Computed values

Crystal, Space group, System, measured, Method, Atomic volume [A^3/atom]
ZnSiO3, R32, +1.5% strain applied along the [11-20] axis, unstrained ZnSiO3 (C2/c): volume = 11.05 Å³/atom (diffraction), GGA-PBEsol, 9